Compound & Symmetry & Functional & ΔEf [eV atom⁻¹] & measured \\
\hline
Na2Ti3O7 & P21/m & r²SCAN+rVV10 & -3.06 & formation enthalpy -3482 kJ/mol (298 K, Kubaschewski's thermochemical tables) \\
Eu3S4 & I-43d & PBE0 & -1.93 & - \\
CaC2-type C2Lu & - & r²SCAN+rVV10 & -0.34 & formation enthalpy -117 kJ/mol (298 K) \\
KEuSiS4 & P21 & r2SCAN & -1.49 & - \\
chalcostibite CuS2Sb & - & r²SCAN+rVV10, corrected for spin-orbit coupling & -0.32 & formation enthalpy -126.9 kJ/mol (powder, 298 K, EMF with a Cu+ solid electrolyte) \\
Hf3Si2 & P4/mbm & r²SCAN+D4 & -0.85 & - \\
Ba4Cu3Ge20 & Pm-3n & vdW-DF2 & -0.27 & - \\
C15 Zn2Zr & Fd-3m & LAK & -0.39 & formation enthalpy -0.512 eV/atom (298 K) \\